DFT results

Formula & Symmetry & Case & Functional & Remark & Calculated VBM–CBM gap [eV] & observed \\
\hline
SnOS & P213 & - & r2SCAN0 & - & 1.53 & - \\
WTaS4 & - & ultrathin sheet & optB88-vdW & - & 0.00 & - \\
InSbSeTe2 & - & ultrathin sheet & revTPSS & - & 0.64 & - \\
rutile GeO2 & P42/mnm & at 9 GPa & GW (G0W0 from PBE) & - & 4.24 & GeO2 (rutile, P42/mnm) at ambient pressure: band gap = 4.68 eV \\
ScYSi2O7 & C2 & +2% uniaxial strain along [100] & GW (G0W0 from PBEsol) & - & 7.21 & - \\
AgNi2Mn3P3 & Amm2 & +1.6% biaxial strain in the (001) plane & LDA & - & 0.00 & - \\
InB3O6 & C2 & - & LAK & - & 3.93 & - \\
HfTaCN & P3m1 & - & LDA & - & 0.00 & - \\
Lu2GeSiO7 & Pm & - & BLYP & - & 4.07 & - \\
TiSiO4 & F-43m & - & PBE & doubtful & 4.04 & - \\
rock salt LiCl & Fm-3m & - & HSE06@PBE & - & 7.88 & band gap = 9.4 eV \\
thortveitite-type In2Ge2O7 & C2/m & at 5 GPa & GLLB-SC & - & 4.30 & In2Ge2O7 (C2/m) at ambient pressure: band gap = 4.43 eV \\
SnSSe & - & ultrathin sheet & r2SCAN & - & 1.35 & - \\
ordered Sc0.5In0.5N & R-3m & -1.5% uniaxial strain along [0001] & PBE & - & 1.12 & - \\
Ca2Cs3Cl7 & I4/mmm & on the lattice of Rb3Ca2Cl7 & LDA & - & 5.12 & - \\
TiZrHf2O8 & I-42m & - & HSE06 & - & 5.04 & - \\
rock salt MgO & - & - & TASK & - & 7.43 & band gap = 7.8 eV \\
NbLiS3 & R3c & - & HSE06@PBE & - & 1.76 & - \\
AgO4I & I-42m & +1% biaxial strain in the (001) plane & HSE06+D3(BJ) & - & 1.73 & unstrained AgO4I (I41/a): optical gap = 1.69 eV (powder, direct, UV-vis diffuse reflectance) \\
alpha-LiAlO2 & R-3m & - & PBE+D3 & - & 6.47 & - \\
InNaBr4 & P3m1 & - & HSEsol & - & 0.42 & - \\
PtSnS4 & P-3m1 & - & HSE06 & - & 1.24 & - \\
AuCuSb & P4/nmm & - & r2SCAN & - & 0.00 & - \\
SnTiS4 & P-3m1 & - & PBEsol0 & - & 1.66 & - \\